DFT results

With MACE-MPA-0+D3(BJ) (machine-learned potential), we obtain for S2As2O9 [P21/c] (at 2 GPa) (remark: without LO-TO splitting) a top zone-centre optical mode of 1222 1/cm. With DFT-PBEsol, we obtain for orthorhombic BaSBr [Immm] (remark: without LO-TO splitting) a top zone-centre optical mode of 486 1/cm. Calculations on Mn2Sn [P-62m] with MACE-MPA-0 (machine-learned potential) (remark: without LO-TO splitting) yield a top zone-centre optical mode of 216 1/cm. With PET-MAD-S 1.6 (machine-learned potential), we obtain for trigonal ZnSn2Sb2 [P3m1] (remark: without LO-TO splitting) a top zone-centre optical mode of 190 1/cm. With DFT-PBEsol, we obtain for spinel Ge2SiN4 (-1.5% biaxial strain in the (001) plane) (remark: without LO-TO splitting) a top zone-centre optical mode of 880 1/cm. Calculations on orthorhombic Ni5PdFe2 [Pbam] with MACE-MPA-0 (machine-learned potential) (remark: without LO-TO splitting) yield a top zone-centre optical mode of 260 1/cm. Calculations on trigonal Ga2In2NSb3 [P3m1] with DFT-PBEsol (remark: without LO-TO splitting) yield a top zone-centre optical mode of 520 1/cm. Calculations on LiCd2GaS4 [I-4] with DFT-PBEsol (remark: without LO-TO splitting) yield a top zone-centre optical mode of 396 1/cm. Calculations on orthorhombic Ni4PtMn2Fe [Pmmm] with PET-OMat-S (machine-learned potential) (remark: not the ground state; without LO-TO splitting) yield a top zone-centre optical mode of 276 1/cm. With MACE-MPA-0 (machine-learned potential), we obtain for rhombohedral Hf2V2C3 [R3m] (remark: without LO-TO splitting) a top zone-centre optical mode of 607 1/cm. Calculations on rhombohedral Ga2S2Te [R-3m] with rev-vdW-DF2 (remark: without LO-TO splitting) yield a top zone-centre optical mode of 307 1/cm. Calculations on hexagonal InVTiC [P63mc] with DFT-PBEsol (remark: without LO-TO splitting) yield a top zone-centre optical mode of 678 1/cm. With MACE-MPA-0 (machine-learned potential), we obtain for rhombohedral PbAl2MgO6 [R3] (remark: without LO-TO splitting) a top zone-centre optical mode of 625 1/cm. With MACE-MPA-0 (machine-learned potential), we obtain for monoclinic Au3Ag5 [P2/m] (remark: without LO-TO splitting) a top zone-centre optical mode of 141 1/cm. Calculations on Cs2PdH6 [Fm-3m] with PET-MAD-S 1.6 (machine-learned potential) (remark: without LO-TO splitting) yield a top zone-centre optical mode of 2022 1/cm. With DFT-PBEsol, we obtain for orthorhombic TiVAs2 [Pmc21] (remark: without LO-TO splitting) a top zone-centre optical mode of 321 1/cm. Calculations on tetragonal Al5CoWTi3 [P4mm] with PET-OMat-S (machine-learned potential) (remark: without LO-TO splitting) yield a top zone-centre optical mode of 350 1/cm. Calculations on Ag5FCl4 [I4/mmm] with GFN1-xTB (tight binding) (remark: without LO-TO splitting) yield a top zone-centre optical mode of 266 1/cm. With PET-OMat-S (machine-learned potential), we obtain for Ir4SiGe [Pmn21] (remark: without LO-TO splitting) a top zone-centre optical mode of 336 1/cm. With SevenNet-l3i5 (machine-learned potential), we obtain for trigonal Hf2Al2BaO8 [P-3] (remark: without LO-TO splitting) a top zone-centre optical mode of 942 1/cm. Calculations on Na2Zn2SbAs [P-4m2] with DFT-PBEsol (remark: without LO-TO splitting) yield a top zone-centre optical mode of 244 1/cm. Calculations on HfZrSeO5 [Pm] with rev-vdW-DF2 (remark: without LO-TO splitting) yield a top zone-centre optical mode of 869 1/cm. Calculations on Y3Au2Pd3 [P-62m] with PET-OMat-S (machine-learned potential) (remark: without LO-TO splitting) yield a top zone-centre optical mode of 157 1/cm. Calculations on tetragonal RbCsH2Cl4 [I422] with DFT-PBEsol (remark: without LO-TO splitting) yield a top zone-centre optical mode of 1030 1/cm. With DFT-PBEsol, we obtain for hexagonal ScYCSe [P63mc] (remark: without LO-TO splitting) a top zone-centre optical mode of 543 1/cm. Calculations on V2FeNi5 [Cmmm] with MACE-MPA-0 (machine-learned potential) (remark: without LO-TO splitting) yield a top zone-centre optical mode of 283 1/cm. Calculations on Zr4FeNiSb2 [Pm] with MACE-MPA-0 (machine-learned potential) (remark: without LO-TO splitting) yield a top zone-centre optical mode of 184 1/cm. Calculations on tetragonal NiFeCaSi2 [I-4m2] with MACE-MPA-0 (machine-learned potential) (remark: without LO-TO splitting) yield a top zone-centre optical mode of 330 1/cm. Experimentally, WCaBa2O6 (Fm-3m) has a highest zone-centre phonon of 838 cm⁻¹ (powder, Raman). Calculations on cubic WCaBa2O6 [Fm-3m] with DFT-r2SCAN (remark: without LO-TO splitting) yield a top zone-centre optical mode of 844 1/cm. Calculations on tetragonal MnPd2Co2 [I4mm] with DFT-PBEsol (remark: without LO-TO splitting) yield a top zone-centre optical mode of 264 1/cm. Calculations on rhombohedral TlBa2SbO6 [R-3] with DFT (LDA) (remark: without LO-TO splitting) yield a top zone-centre optical mode of 677 1/cm. With PET-OMat-S (machine-learned potential), we obtain for orthorhombic PtCoMnHf [Pmmm] (remark: without LO-TO splitting) a top zone-centre optical mode of 242 1/cm.